First-principles data

At the r2SCAN meta-GGA level, zircon-type DyAsO$_4$ shows a net spin moment of 0.83 μB/atom.
At the DFT (PBEsol) level, cesium manganese cadmium bromide (Cs$_2$MnCdBr$_6$) (P$\bar{6}$m2) (2 + 2 superlattice) (remark: not the ground state) shows a net spin moment of 0.50 μB/atom.
At the HSE06 hybrid DFT level, a sheet of CrSCl (two layers, turned 180°, Cl over Cr) shows a net spin moment of 1.00 μB/atom.
According to AM05, the Mo-Fe-Pt compound MoFePt$_2$ (P4/mmm) has a net spin moment of 0.83 μB/atom.
According to optB88-vdW, TaNbRu$_2$Co$_2$Al$_2$ (P$\bar{4}$m2) (2 + 2 superlattice) has a net spin moment of 0.23 μB/atom.
According to r2SCAN meta-GGA, the Ni-Pd-Au compound Ni$_2$Pd$_2$Au (Pmmn) (2 + 2 superlattice) has a net spin moment of 0.43 μB/atom.
According to DFT (PBEsol), the V-Fe compound V$_2$Fe (I4/mmm) has a net spin moment of 0.07 μB/atom.
At the DFT (PBEsol) level, TaVMo$_2$Mn$_2$Ge$_2$ (P$\bar{4}$m2) (1 + 1 superlattice) shows a net spin moment of 0.45 μB/atom.
According to rev-vdW-DF2, NbVTe4 (P-3m1) (2 + 2 superlattice) has a net spin moment of 0.13 μB/atom.
At the DFT-LDA level, NdPt2SiGe (I4mm) (1 + 1 superlattice) shows a net spin moment of 0.69 μB/atom.
At the DFT (PBEsol) level, Na2TiAlTe4 (P-3m1) (1 + 1 superlattice) shows a net spin moment of 0.11 μB/atom.
According to DFT (PBEsol), CaMnO2 (P4/mmm) (1 + 1 superlattice) (remark: not the ground state) has a net spin moment of 1.24 μB/atom.
According to r2SCAN meta-GGA, MnCoFe2 (P4/mmm) (1 + 1 superlattice) has a net spin moment of 1.97 μB/atom.
According to DFT-LDA, MnFePt2Ni4 (P-4m2) (1 + 1 superlattice) has a net spin moment of 1.07 μB/atom.
According to WC, L21 FeCo$_2$Ga has a net spin moment of 1.25 μB/atom. Experimentally, it has a saturation moment per atom of 1.292 μB.
According to DFT-LDA, the Zr-Nb-Fe compound ZrNbFe (P4/mmm) (1 + 1 superlattice) has a net spin moment of 0.07 μB/atom.